Calculated properties

According to HSE06+D3, C3FN (#11) (at p = 3 GPa) has a CBM effective mass of 1.22 m0.
According to vdW-DF-C09, PF4 (P1) (remark: doubtful) has a m_h* (harmonic average over directions) of 6.258 m0.
At the TASK level, C6H3I2NO3 (#2) shows a m_h* (harmonic average over directions) of 1.616 m0.
At the HSE06 level, CaCrF6 (R-3) (remark: doubtful: it relaxed to a cell whose proportions differ from the given one's by over 8%) shows a ΔE_f of -3.20 eV/atom.
According to LDA, CdAl2Te4 (#111) has a m_h* (harmonic average over directions) of 0.551 m0, a VRH shear modulus G of 17.97 GPa, a Young's modulus (Voigt–Reuss–Hill average) of 46.43 GPa, a C11 of 54.97 GPa and a C12 of 37.71 GPa.
According to r²SCAN, Cd5OSe4 (#119) (lattice parameters set to Cd5OS4 values) has a calculated lowest direct band-gap energy E_dir of 0.921 eV.
At the optB88-vdW level, Ca3BiClBr2 (#123) shows a calculated lowest direct band-gap energy E_dir of 1.659 eV.
According to vdW-DF3-opt1, HfSeTe (#24) has a ΔE_f of -0.72 eV/atom.
At the HSE06 level, PbCuSbTe3 (#11) shows an average Pb-site bond length (10 nearest neighbors) of 3.416 angstrom.
At the HISS level, C2H5N3O3 (#9) (at p = 4 GPa) shows a calculated band-gap energy of 5.23 eV.
At the TASK level, Kr (#194) (at p = 1.5 GPa) shows a CBM effective mass of 0.45 m0. In experiments on Kr (solid, Fm-3m) at ambient pressure, the electron mass is 0.5 m_e (from Wannier series of methyl iodide impurity, impurity absorption spectra).
At the r²SCAN level, Hg4ZnTe5 (#166) shows a crystallographic density D_x of 9.122 g/cm³, an average distance from each atom to its closest neighbor of 2.992 angstrom, a length of lattice vector a of 4.245 angstrom, a length of lattice vector c of 52.69 angstrom and an average Hg-site bond length (6 nearest neighbors) of 3.047 angstrom.
According to r2SCAN+D3(BJ), Hf3S3Se2Te (#156) has a density of states within about 0.2 eV of the Fermi energy of 0.177 states/eV per atom.
According to r²SCAN, Mn4Co3Ni (#38) (lattice parameters set to Ti4Co3Ni values) has a magnetization M of 2.58 μ_B/atom.
According to PBEsol, a 2D form of PbFBr has an electron affinity of 4.14 eV.
According to MN15-L, BaPt4Ag (#216) has a density of states within about 0.2 eV of the Fermi energy of 0.474 states/eV per atom.
According to HSE06+D3(BJ), A7 P (uniaxial strain ∥ [1-100]: +0.5%) has a density of states within about 0.2 eV of the Fermi energy of 0.108 states/eV per atom.
At the rVV10 level, Sc4SeS2 (R-3m) shows a density of states within about 0.2 eV of the Fermi energy of 0.602 states/eV per atom, a VRH shear modulus G of 43.14 GPa, a Young's modulus (Voigt–Reuss–Hill average) of 110.0 GPa, a C11 of 146.2 GPa, a C12 of 35.24 GPa and a C13 of 57.91 GPa.
According to MS0, Sn4GaS8 (F-43m) has a ΔE_f of -0.34 eV/atom.
According to PET-OMat-S (machine-learned potential), FeSi5 (#140) (remark: without LO-TO splitting) has a maximum zone-center phonon frequency (no LO-TO splitting) of 426 cm⁻¹.
At the HSE06+D3 level, monoclinic benzene (C6H6) (P21/c) (at 1 GPa) shows a calculated band-gap energy of 5.20 eV.
According to MVS, ScMnGe (#62) has a density of states within about 0.4 eV of the Fermi energy of 0.643 states/eV per atom and a maximum spin magnetic moment on a single atom of 3.463 μB.
According to r²SCAN, In2Al2PAs3 (Cmmm) (at 4 GPa) has an atomic volume of 19.4 A^3/atom.
At the SG4 level, CuAuNiSn2 (#156) shows a density of states within about 0.2 eV of the Fermi energy of 0.329 states/eV per atom.
At the BEEF-vdW level, CoGeO3 (#155) (AFM, alternating (10-10) planes) shows a maximum spin magnetic moment on a single atom of 2.557 μB. Experiment gives CoGeO3 (C2/c) an ordered moment of 2.86 μB (single crystal, for Co, 3 K, single-crystal neutron diffraction).
At the PET-OMat-S (machine-learned potential) level, AgCuHgGeS4 (#40) (remark: without LO-TO splitting) shows a maximum zone-center phonon frequency (no LO-TO splitting) of 323 cm⁻¹.
At the MS1 level, In4Ga3P3As4 (#160) (at p = 6 GPa) shows a calculated band-gap energy of 0.54 eV.
According to PBEsol, CaCuBi (#216) has a bulk modulus B_0 of 55 GPa.
According to PBEsol, ScNbZr2Ti4As4 (#38) has a density of states within about 0.4 eV of the Fermi energy of 0.636 states/eV per atom.
At the HSE12 level, ScOCl (#59) shows a calculated band-gap energy of 6.48 eV.
According to MACE-MPA-0 (machine-learned potential), CoNi2Pt3Al6 (Pm) has a VRH shear modulus G of 49.34 GPa, a Young's modulus (Voigt–Reuss–Hill average) of 136.0 GPa, a Hill-averaged Poisson ratio of 0.378, a longitudinal sound speed in the polycrystalline material of 5.120 km s⁻¹, a shear sound speed (polycrystalline) of 2.268 km s⁻¹ and a θ_D^el of 321.4 K.
At the vdW-DF2 level, Pt4Cu3AgSb8 (P-3m1) (remark: doubtful: it includes the strain energy of another functional's geometry) shows a ΔE_f of -0.03 eV/atom.